| compound | space group | case | functional | remark | result | lab value |
|---|---|---|---|---|---|---|
| Pb4GeSe3Te2 | Cm, no. 8 | at the lattice parameters of Pb4SnSe3Te2 | DFT (r2SCAN) | - | hole mass (harmonic mean over directions) 0.226 m_e | - |
| Pt2Ge | P63/mmc, no. 194 | at a pressure of 15 GPa | DFT (PBE) | - | density of states within about 0.2 eV of the Fermi level 0.622 states/eV per atom | - |
| ordered Sb2Se1.5Te1.5 | - | atomically thin sheet, uniaxially strained by +1.5% along a shortest lattice vector | DFT (PBE) | - | ionization potential 5.2 eV | - |
| CuSbS2 | Pnma | - | hybrid DFT (HSE06) | - | theoretical band gap 1.5 eV | optical gap 1.4 eV (taken as an indirect edge, at an unstated temperature, by diffuse reflectance, on a powder) |
| cubic BaTiO3 | Pm-3m, no. 221 | -1.2% uniaxial strain parallel to [110] | DFT (PBEsol) | doubtful | hole mass (harmonic mean over directions) 1.142 m_e | - |
| ordered Sn0.5Ge0.5O2 | Cmmm, no. 65 | +1% biaxial (001) strain at constant perpendicular cell length | GW (G0W0@PBE) | - | theoretical band gap 2.4 eV | - |
| defect chalcopyrite ZnGa2S4 | I-4, no. 82 | - | DFT (PBE) | - | energy relative to the P-42m structure -7.94 meV/atom | - |
| ordered Zr0.25Ti0.75Se2 | P-4m2, no. 115 | biaxially strained by +2% in the (100) plane | GFN1-xTB (tight binding) | - | volume 24 Å³ per atom | - |
| ordered Cd0.5Zn0.5S | Ima2, no. 46 | biaxially strained by -4.5% in the (100) plane | DFT (PBE) | - | mean electron effective mass 0.15 electron masses | - |
| Li2SnN2 | P-3m1, no. 164 | - | GW (G0W0@LDA) | doubtful: the step to a band edge, which was taken from another method's bands, may not hold here | theoretical band gap 3.2 eV | - |
| Fe6GaSn | P-6m2, no. 187 | (0001)-layered antiferromagnetic order | DFT (PBEsol) | - | net magnetic moment 0.0 μB per atom | - |
| Ta3VW2N6 | Pmm2, no. 25 | biaxially strained by +1.5% in the (001) plane | PET-OMAD-S (machine-learned potential) | - | energy relative to the unstrained cell 9.809 meV/atom; mean in-plane stress, positive in tension 10.29 GPa | - |
| V4Si3Ge | Pmmm | - | DFT (PBE) | - | density of states within about 0.2 eV of the Fermi level 0.720 states/eV per atom | - |
| YSc2InN4 | P4mm, no. 99 | - | MACE-MPA-0 (machine-learned potential) | without LO-TO splitting | highest zone-center phonon frequency 592 cm⁻¹ | - |
| ScYN2 | C2/m, no. 12 | - | mBJ | - | hole mass (harmonic mean over directions) 0.409 m_e | - |
| SiGe | R-3m | - | DFT (PBE) | - | volume 22 Å³ per atom | - |
| ordered Hf0.25Ti0.75O2 | C222, no. 21 | - | DFT (PBEsol) | doubtful | static dielectric constant 70 | - |
| ordered Hg0.5Cd0.5Se | P3m1, no. 156 | at a pressure of 2 GPa | MACE-MPA-0 (machine-learned potential) | - | lowest optical phonon at the zone centre (negative if imaginary) 23.89 cm⁻¹ | - |
| MnFePtCo | Pmmm, no. 47 | - | rSCAN | - | volume 13 Å³ per atom | - |
| GeSiO4 | Cc | -1.6% biaxial strain in the (001) plane | PBE0@PBE | - | theoretical smallest direct gap 6.870 eV | - |
| CsK2 | P63/mmc | -1% biaxial strain in the (0001) plane | DFT (LDA) | - | volume 73 Å³ per atom | - |
| GdRu2Ge2 | I4/mmm, no. 139 | at the lattice parameters of GdFe2Ge2 | DFT (PBEsol) | - | density of states within about 0.2 eV of the Fermi level 0.614 states/eV per atom; largest spin moment on one atom 6.803 μB | - |
| B2 CoSi | - | at the lattice parameters of CoAl | DFT (PBEsol) | without LO-TO splitting | highest zone-center phonon frequency 225 cm⁻¹ | unstrained CoSi (B20 cubic, P213): highest zone-centre phonon 423.4 cm⁻¹ (single crystal, 40 K, inelastic neutron scattering) |
| Pt3Sn | Pm-3m, no. 221 | at the lattice parameters of Ti3Sn | PET-MAD-S 1.6 (machine-learned potential) | - | shear modulus (Hill average) 37.11 GPa; Young's modulus (Hill average) 101.9 GPa; elastic constant C11 171.2 GPa; elastic constant C12 115.6 GPa; elastic constant C44 45.02 GPa; Poisson's ratio (Hill average) 0.373 | - |
| calcite-type NaNO3 | - | biaxially strained by -3% in the (0001) plane | DFT (PBE) | - | theoretical smallest direct gap 3.294 eV | - |
| TiTaTe4 | P-3m1, no. 164 | -3% uniaxial strain parallel to [11-20] | PBE+D3(BJ) | - | mean transverse strain 0.842 % | - |
| h-BN | - | at a pressure of 1.5 GPa | GW (G0W0@LDA) | - | theoretical band gap 4.7 eV | BN (hexagonal, P63/mmc) at ambient pressure: band gap 5.96 eV (quasi-direct) |
| Li2PdO2 | Immm, no. 71 | biaxially strained by +1% in the (100) plane | DFT (PBE) | - | lattice constant a 3.009 Å; lattice constant b 3.834 Å; lattice constant c 9.348 Å; density 4.689 g/cm³; mean distance to the nearest neighbour 1.988 Å; shortest distance from O to its first shell of neighbours 1.970 Å | Li2PdO2 (Immm): a = 2.975, b = 3.74, c = 9.354 Å (diffraction, on the paper's own axes); unstrained Li2PdO2 (Li2CuO2 type, Immm): density 4.85 g/cm³ (single crystal, X-ray density, single-crystal X-ray diffraction) |
| WReO6 | P4/mmm, no. 123 | - | DFT (r2SCAN) | doubtful: it includes the strain energy of another functional's geometry | formation energy -2.0 eV per atom | - |
| InBiS2 | P3m1, no. 156 | - | DFT (PBEsol) | - | theoretical band gap 1.0 eV | - |
| ilmenite MgSnO3 | - | - | HSE03 | - | theoretical band gap 4.4 eV | MgSnO3 (phase not stated): optical gap 3.38 eV (film, direct allowed, spray-deposited from 1:1 Mg:Sn solution, annealed at 500 C, Tauc plot) |
| Mg4V2O9 | P-3c1, no. 165 | - | DFT (PBEsol) | - | theoretical smallest direct gap 1.918 eV | - |